Computed values

| Compound | Space group | Case | measured | Functional | Remark | Result |
|---|---|---|---|---|---|---|
| GaScCu₂O₄ | #164 | - | - | HSE06 | - | calculated direct band gap 3.60 eV; density 5.33 g cm⁻³ |
| niobium arsenide | #109 | - | bulk modulus 179.6 GPa (tetragonal, powder, 300 K, high-pressure XRD) | r²SCAN+rVV10 | - | K0 176 GPa |
| W₃HfCu₄O₁₆ | #1 | - | - | r²SCAN | the magnetic order is undecided | maximum on-site magnetic moment 0.96 μB; magnetisation μ0M 0.00 T; magnetic energy difference ΔE = E_other − EFM (lowest-energy other order) -5.1 meV per magnetic atom |
| La8Ta6WSiO32 | P1 | - | - | r²SCANh | - | V/N 13.4 Å3/atom |
| VRhCuO₆ | #113 | - | - | r²SCAN | - | density 5.82 g cm⁻³; decomposition energy (negative if stable) 84 meV/atom; cohesive energy Ec 4.84 eV/atom; DOS at the Fermi level 0.32 per eV per atom |
| CsSc6Te8 | P-3 | - | - | r²SCAN | - | shear elastic modulus 24 GPa; Young's modulus of elasticity 61 GPa |
| GaSCl | #156 | - | - | r²SCAN+D4 | - | density 3.23 g cm⁻³ |
| Ti₂CN | #194 | - | - | r²SCAN | - | V/N 10.0 Å3/atom |
| AuBi₇K₂₄Cl₄₈ | #2 | - | - | HSEsol | - | ΔHf -1.68 eV/atom |
| Al₂PdNi | #123 | (102) facet, sites: 2 | - | RPA, on RPBE's structures | - | CO adsorption energy (RPA) -0.75 eV |
| TiNi₇Y₇LiF₄₀ | #1 | - | - | HSE06 | - | ΔHf -3.48 eV/atom |
| CuFe | #129 | - | - | r²SCAN | - | density 8.41 g cm⁻³; cohesive energy Ec 4.16 eV/atom; DOS at the Fermi level 0.791 per eV per atom |
| Be₈BCl₃F₁₆ | #175 | - | - | HSE06 | - | calculated direct band gap 6.35 eV |
| Al₅Ti₂Ge | #65 | (110) facet | - | r²SCAN | - | surface energy σ 1.45 J m-2 |
| ZrHfI₈ | #5 | - | - | r²SCAN | - | V/N 43.9 Å3/atom |
| VMgO₃ | #2 | ion: Li, by: interstitial, directions: 1 | - | a learned potential (on structures that it relaxed and DFT didn't) | - | MLIP migration barrier of interstitial Li along the lowest-energy path 1.31 eV |
| Zn₂CdF₆ | #136 | - | - | DD-RSH-CAM with spin-orbit coupling | - | calculated bandgap difference (lowest direct − fundamental, DD-RSH-CAM) 0.15 eV |
| magnesium telluride | #216 | - | band gap 3.6 eV | HSEsol | - | calculated VBM–CBM gap 3.25 eV |
| GeB2O4 | R-3 | - | - | a learned potential, on a structure that the potential relaxed and DFT didn't | - | V_MLIP (MLIP-relaxed geometry, not DFT-relaxed) 10.38 Å3/atom; MLIP formation energy (MLIP-relaxed structure, no DFT relaxation) -2.246 eV/atom; ML-potential decomposition energy (negative if stable, structure relaxed by the potential and not by DFT) 103 meV/atom |
| Sn₈Ga₇Ti₂₀ | #63 | - | - | r²SCAN | - | K0 120 GPa |
| ZnHgTe₂ | #122 | - | - | r²SCAN+rVV10 | - | ΔHf -0.35 eV/atom |
| ScBiSe₃ | #62 | - | - | HSE06 | - | calculated VBM–CBM gap 1.69 eV |
| ZrY₂N₃ | #164 | (101̄3) facet | - | r²SCAN | - | surface energy σ 1.62 J m-2 |
| Cr4O5F2 | P-1 | - | - | r²SCAN+U+rVV10 | - | V/N 10.2 Å3/atom |
| Al₁₁K₃O₁₈ | #5 | - | - | r²SCAN+rVV10 | - | magnetic moment 0.00 μB/atom |
| Pt2SnGe2 | P63/mmc | - | - | r²SCAN | - | K0 136 GPa |
| SnAcGe | #109 | (107) facet | - | r²SCAN | - | surface energy σ 0.57 J m-2 |
| monoclinic Cu2GeS3 | Cc | Ga on Ge's site | - | the study of a defect (r²SCAN, against HSE06's band edges) | - | ΔEf of the defect at midgap under optimal growth conditions for its formation 0.21 eV |
| calcium phosphide | #12 | - | - | HSE06 | - | calculated VBM–CBM gap 2.45 eV |
| Al₄CuAg₃Si₄S₁₆ | #81 | - | - | HSE06 | - | magnetic moment 0.00 μB/atom |
| CaSn₂RuS₆O₂₄ | #146 | - | - | HSEsol | - | ΔHf -1.59 eV/atom |
| PdZn₃Mg₃O₈ | #166 | - | - | r²SCAN | - | magnetic moment 0.00 μB/atom |